DFT results

Sb₄S₃Te₃, I on the Te site (site 1 of 3) in a sheet, site fraction 1/6 by RPBE → calculated widest band gap in the vicinity of the Fermi level 0.772 eV, calculated energy of the lowest unoccupied state relative to the highest occupied state 0.000 eV
SnSb₂Te₄, nanosheet by vdW-DF → calculated widest band gap in the vicinity of the Fermi level 0.796 eV, calculated energy of the lowest unoccupied state relative to the highest occupied state 0.796 eV
InGaP₂ in P3m1, neutral P-site vacancy (next to 3 Ga and 1 In), supercell of 36 atoms by DFT-HSE06 → calculated widest band gap in the vicinity of the Fermi level 0.720 eV, calculated energy of the lowest unoccupied state relative to the highest occupied state 0.000 eV, max. atomic spin moment ms 0.059 μ_B [experiment: undoped InGaP2 (phase not stated): band gap 1.8 eV]
Hf₂SnSiO₈ in I4̄m2 by DFT-PBEsol → calculated widest band gap in the vicinity of the Fermi level 3.250 eV, calculated energy of the lowest unoccupied state relative to the highest occupied state 3.250 eV
InGaZnO4 in R3m, neutral Ga vacancy, 28-atom cell by DFT-PBEsol → calculated widest band gap in the vicinity of the Fermi level 1.407 eV, calculated energy of the lowest unoccupied state relative to the highest occupied state 0.000 eV [experiment: undoped InGaZnO4 (R-3m): band gap 3.27 eV (powder, optical gap)]
ScGa2Al3N6 in Cm by DFT-PBEsol → calculated widest band gap in the vicinity of the Fermi level 3.099 eV, calculated energy of the lowest unoccupied state relative to the highest occupied state 3.099 eV
w-boron nitride in P6₃mc, P on the N site, site fraction 1/24 by HSE06@PBE → calculated widest band gap in the vicinity of the Fermi level 5.806 eV, calculated energy of the lowest unoccupied state relative to the highest occupied state 5.806 eV [experiment: undoped BN (phase not stated): band gap 5.9 eV (298 K)]
rutile HfO2 in P42/mnm by DFT-HSE06 → calculated widest band gap in the vicinity of the Fermi level 5.550 eV, calculated energy of the lowest unoccupied state relative to the highest occupied state 5.550 eV [experiment: HfO2 (phase not stated): band gap 6.0 eV (gate dielectric)]
potassium stannate in Pnma, neutral O-site vacancy (next to 1 Sn), supercell of 24 atoms by DFT-HSE06 → calculated widest band gap in the vicinity of the Fermi level 2.852 eV, calculated energy of the lowest unoccupied state relative to the highest occupied state 2.852 eV
Ta₃NbO₁₀ in Amm2 by DFT-r2SCAN → calculated widest band gap in the vicinity of the Fermi level 3.199 eV, calculated energy of the lowest unoccupied state relative to the highest occupied state 3.199 eV
Ga₅P₃As₂ in Cm, neutral As-site vacancy (site 1 of 2), supercell of 30 atoms by DFT-PBEsol → calculated widest band gap in the vicinity of the Fermi level 0.348 eV, calculated energy of the lowest unoccupied state relative to the highest occupied state 0.000 eV [experiment: undoped GaAs0.4P0.6 (alloy, F-43m): band gap 2.1 eV (300 K)]
HfSiC2 in R3m, As substituting for C (next to 1 Hf and 3 Si), 1 in 14 by DFT (LDA) → calculated widest band gap in the vicinity of the Fermi level 1.230 eV, calculated energy of the lowest unoccupied state relative to the highest occupied state 0.000 eV